CsCl-type CsBr (space group Pm-3m) by RPBE → TO phonon wavenumber at the Brillouin zone centre 36.6 cm^-1; vs experiment: zone-centre TO phonon = 9.2 meV
tetragonal PdS by PBE0 → calculated smallest valence-to-conduction band separation at the same k-point 1.77 eV; vs experiment: band gap = 1.6 eV (approximate, n-type)
Ba2 O15 P5 Rb1 (space group Pc, #7), at the r2SCAN geometry by G0W0 from r²SCAN → calculated smallest valence-to-conduction band separation at the same k-point 8.78 eV
Ag2 Nb1 P2 S8 (space group Pnma, #62) by r²SCAN-L → calculated smallest valence-to-conduction band separation at the same k-point 1.77 eV
1T-ZrS2 (space group P-3m1) by DFT (LDA) → lattice parameter a 3.595 Å, c 5.653 Å; vs experiment: a = 3.662 Å (hexagonal)
C4 Cd1 K2 N4 (space group Fd-3m, #227) by rVV10 → mean atomic volume 24 Å^3/atom; vs experiment: volume = 24.06 Å³/atom (diffraction)
scheelite-type PbWO<sub>4</sub> (space group I4<sub>1</sub>/a, #88), at the r2SCAN geometry by PBEsol-1/2 → calculated band gap E<sub>g</sub> 4.8 eV; vs experiment: optical gap = 4.3 eV (exciton peak from polarized reflectivity)
B1 NaCl by MS2 → longitudinal sound velocity 4.87 km s⁻¹, transverse sound speed c<sub>T</sub> 2.83 km s⁻¹, Debye temperature θ<sub>D</sub> 333 K; vs experiment: longitudinal speed of sound = 4550 m/s (halite), transverse speed of sound = 2.607 km/s (295 K, Voigt-Reuss-Hill average of measured elastic constants), Debye temperature = 320 K (calorimetric, limit T to 0 K)